Simulation summary

RbSbB2O6 [Cc, no. 9] / PBE / mean atomic volume 13.4 A^3/atom [measured: volume = 12.67 Å³/atom (293 K, diffraction)]
Hg2CuCsTe3 [P4_2/mmc, no. 131] / r2SCAN+rVV10 / mean atomic volume 34.3 A^3/atom
FeNiLiCl6 [Pnn2, no. 34] / a study of an altermagnet's splitting in HSE06 (with r2SCAN+U's k-mesh correction) / average altermagnetic splitting ⟨ΔE⟩ from HSE06 0.033 eV
Fe3CuBe2Si2 [P-4m2] / r2SCAN / largest site-resolved magnetic moment 1.91 μB / Js 0.17 T / absolute spin polarisation at the Fermi level 30 % / lowest energy among non-FM spin configurations, referenced to FM -13 meV per magnetic atom
MnCu2KO6 [Cmcm, no. 63] / r2SCAN+U / theoretical VBM–CBM gap 0.00 eV
BeMgH4 [C222_1, no. 20] / HSE06 / theoretical VBM–CBM gap 6.07 eV
Tl2Li5 [R-3m, no. 166] / PBE / ρ 5.56 g/cm3 / energy above the lowest-energy combination of other phases -2 meV atom⁻¹ / cohesive energy of the solid 1.96 eV atom⁻¹ / total density of states (TDOS) at EF 0.35 per eV per atom
Mg2GeTeBr4 [P3m1, no. 156] / r2SCAN+rVV10 / ρ 4.20 g/cm3 / energy above the lowest-energy combination of other phases 32 meV atom⁻¹ / cohesive energy of the solid 3.28 eV atom⁻¹